Computed values

[DFT-PBE] AuNiSn2 [#146]: density = 9.989 g/cm³, mean distance to the nearest neighbour = 2.651 Å, lattice constant a = 7.266 Å, lattice constant c = 16.14 Å, mean distance from the Ni site to its 8 nearest neighbours = 2.701 Å
[DFT (LDA)] WRuN2 [#25]: density = 12.75 g/cm³, mean distance to the nearest neighbour = 2.099 Å, lattice constant a = 2.782 Å, lattice constant b = 2.867 Å, lattice constant c = 5.111 Å, mean distance from the Ru site to its 6 nearest neighbours = 2.241 Å
[DFT-PBE] sodium silicide [#142]: density = 1.320 g/cm³, mean distance to the nearest neighbour = 2.615 Å, lattice constant a = 8.503 Å, lattice constant c = 14.22 Å, mean distance from the Si site to its first shell of neighbours = 2.140 Å
[DFT-PBEsol] Li4Pd2AgAl [R-3m]: density = 5.767 g/cm³, mean distance to the nearest neighbour = 2.549 Å, lattice constant a = 4.237 Å, lattice constant c = 20.86 Å, mean distance from the Pd site to its 14 nearest neighbours = 2.777 Å
[DFT-PBE] rock-salt ZrB [Fm-3m]: density = 5.742 g/cm³, mean distance to the nearest neighbour = 2.453 Å, lattice constant a = 4.905 Å, mean distance from the B site to its 6 nearest neighbours = 2.453 Å [lab value: density 6.5 g/cm³ (NaCl type), a = 4.65 Å (face-centered cubic, X-ray diffraction)]
[DFT-r2SCAN] ordered Sn1.5Si0.5Pb [#8]: density = 6.434 g/cm³, mean distance to the nearest neighbour = 2.723 Å, lattice constant a = 15.27 Å, lattice constant b = 4.533 Å, lattice constant c = 6.600 Å, β of the conventional cell = 115.5 °
[DFT-PBE] Al4AsSb3 [P-4m2]: density = 3.994 g/cm³, mean distance to the nearest neighbour = 2.630 Å, lattice constant a = 4.324 Å, lattice constant c = 12.19 Å, mean distance from the Al site to its 4 nearest neighbours = 2.646 Å
[DFT-PBEsol] L12 TiZn3 [#221]: density = 7.065 g/cm³, mean distance to the nearest neighbour = 2.727 Å, lattice constant a = 3.856 Å, mean distance from the Zn site to its 12 nearest neighbours = 2.727 Å [lab value: a = 3.94 Å (cubic)]
[DFT-PBEsol] Pd3Cd3P2 [#6]: density = 8.585 g/cm³, mean distance to the nearest neighbour = 2.485 Å, lattice constant a = 5.779 Å, lattice constant b = 3.290 Å, lattice constant c = 7.702 Å, β of the conventional cell = 108.4 °
[DFT (LDA)] Ga2AlP3 [P3m1]: density = 3.620 g/cm³, mean distance to the nearest neighbour = 2.341 Å, lattice constant a = 3.828 Å, lattice constant c = 9.375 Å, mean distance from the P site to its 4 nearest neighbours = 2.344 Å
[DFT-r2SCAN] KBiSn2O6 [#225]: density = 7.303 g/cm³, mean distance to the nearest neighbour = 2.189 Å, lattice constant a = 8.087 Å, mean distance from the Sn site to its 6 nearest neighbours = 2.022 Å
[DFT-PBE] W2CrN3 [#187] (remark: not the ground state): density = 12.93 g/cm³, mean distance to the nearest neighbour = 2.145 Å, lattice constant a = 2.861 Å, lattice constant c = 8.367 Å, mean distance from the Cr site to its 6 nearest neighbours = 2.161 Å
[DFT-PBEsol] In3GaAl3Sb7 [R3m]: density = 5.079 g/cm³, mean distance to the nearest neighbour = 2.711 Å, lattice constant a = 4.466 Å, lattice constant c = 76.52 Å, mean distance from the Sb site to its 4 nearest neighbours = 2.736 Å
[DFT-PBE] ordered Ca0.25Sr0.75 [#221]: density = 2.445 g/cm³, mean distance to the nearest neighbour = 4.174 Å, lattice constant a = 5.903 Å, mean distance from the Sr site to its 12 nearest neighbours = 4.174 Å
[DFT-PBE] CuNa2SbI6 [#83]: density = 4.377 g/cm³, mean distance to the nearest neighbour = 3.020 Å, lattice constant a = 8.005 Å, lattice constant c = 5.877 Å, mean distance from the Cu site to its 6 nearest neighbours = 2.884 Å
[DFT-PBE] YPb2TaO6 [P4/mmm]: density = 8.629 g/cm³, mean distance to the nearest neighbour = 2.205 Å, lattice constant a = 4.219 Å, lattice constant c = 8.434 Å, mean distance from the Y site to its 6 nearest neighbours = 2.164 Å
[DFT-PBEsol] In4GaSb3As2 [#44]: density = 5.668 g/cm³, mean distance to the nearest neighbour = 2.628 Å, lattice constant a = 4.439 Å, lattice constant b = 22.10 Å, lattice constant c = 6.237 Å, mean distance from the As site to its 4 nearest neighbours = 2.612 Å
[DFT (LDA)] CsCl-type RuNb: density = 10.59 g/cm³, mean distance to the nearest neighbour = 2.703 Å, lattice constant a = 3.121 Å, mean distance from the Nb site to its 8 nearest neighbours = 2.703 Å [lab value: a = 3.176 Å (β austenite, B2, high-temperature phase)]
[DFT-PBE] Ta5HfC6 [P-3m1]: density = 13.99 g/cm³, mean distance to the nearest neighbour = 2.245 Å, lattice constant a = 3.185 Å, lattice constant c = 15.60 Å, mean distance from the Hf site to its 6 nearest neighbours = 2.300 Å
[DFT-PBE] Mg2Bi [#139]: density = 5.495 g/cm³, mean distance to the nearest neighbour = 3.252 Å, lattice constant a = 3.403 Å, lattice constant c = 13.44 Å, shortest distance from Bi to another atom = 3.324 Å
[DFT-PBEsol] tetragonal BTO [#99]: density = 6.072 g/cm³, mean distance to the nearest neighbour = 2.086 Å, lattice constant a = 3.962 Å, lattice constant c = 4.062 Å [lab value: density 6.017 g/cm³, a = 3.996, c = 4.032 Å (tetragonal perovskite, 300 K, powder XRD)]
[DFT-PBEsol] HfCu [R-3m]: density = 11.63 g/cm³, mean distance to the nearest neighbour = 2.746 Å, lattice constant a = 3.091 Å, lattice constant c = 12.53 Å, shortest distance from Cu to another atom = 2.746 Å
[DFT-PBEsol] PdPtNi6Si8 [Pm]: density = 7.254 g/cm³, mean distance to the nearest neighbour = 2.294 Å, lattice constant a = 5.255 Å, lattice constant b = 3.366 Å, lattice constant c = 11.37 Å, β of the conventional cell = 90.00 °
[DFT-PBEsol] Hf4Tl3 [#191]: density = 14.52 g/cm³, mean distance to the nearest neighbour = 2.854 Å, lattice constant a = 5.696 Å, lattice constant c = 5.401 Å, mean distance from the Tl site to its 12 nearest neighbours = 3.064 Å
[DFT-PBE] LaNi2SnSi [#107]: density = 7.141 g/cm³, mean distance to the nearest neighbour = 2.538 Å, lattice constant a = 4.278 Å, lattice constant c = 10.24 Å, mean distance from the Si site to its 4 nearest neighbours = 2.329 Å
[DFT-r2SCAN] hexagonal Ni2In [#194]: density = 9.413 g/cm³, mean distance to the nearest neighbour = 2.508 Å, lattice constant a = 4.269 Å, lattice constant c = 5.190 Å, mean distance from the Ni site to its first shell of neighbours = 2.717 Å [lab value: a = 4.18, c = 5.15 Å (NiAs type, composition may deviate from nominal)]
[PBE+D3(BJ)] WTaS3Se [#8]: density = 8.091 g/cm³, mean distance to the nearest neighbour = 2.443 Å, lattice constant a = 24.04 Å, lattice constant b = 3.265 Å, lattice constant c = 5.665 Å, β of the conventional cell = 94.59 °
[DFT-PBEsol] HgZnS2 [P63mc]: density = 6.174 g/cm³, mean distance to the nearest neighbour = 2.376 Å, lattice constant a = 3.954 Å, lattice constant c = 13.11 Å, mean distance from the S site to its 4 nearest neighbours = 2.439 Å
[rev-vdW-DF2] CdCl2-type cobalt(II) chloride [#166]: density = 3.595 g/cm³, mean distance to the nearest neighbour = 2.415 Å, lattice constant a = 3.479 Å, lattice constant c = 17.16 Å, mean distance from the Co site to its 6 nearest neighbours = 2.415 Å [lab value: density 3.36 g/cm³ (hexagonal, 298 K), a = 3.553, c = 17.41 Å (CdCl2 type, 298 K)]
[DFT-PBEsol] BaLu2Hf [#187]: density = 9.320 g/cm³, mean distance to the nearest neighbour = 3.238 Å, lattice constant a = 3.432 Å, lattice constant c = 11.63 Å, mean distance from the Hf site to its 12 nearest neighbours = 3.303 Å
[DFT-PBE] zinc-blende AlAs [F-43m], -0.5% biaxial strain in the (001) plane: density = 3.613 g/cm³, mean distance to the nearest neighbour = 2.478 Å, shortest distance from As to its first shell of neighbours = 2.478 Å, longest distance from As to its first shell of neighbours = 2.478 Å, strain normal to the (001) plane = 0.470 % [lab value: unstrained AlAs (zincblende, F-43m): density 3.76 g/cm³ (calculated from lattice parameter)]
[DFT-PBE] RbCuMnN2 [P-4m2]: density = 4.604 g/cm³, mean distance to the nearest neighbour = 2.191 Å, lattice constant a = 3.617 Å, lattice constant c = 6.396 Å, mean distance from the Mn site to its 4 nearest neighbours = 1.999 Å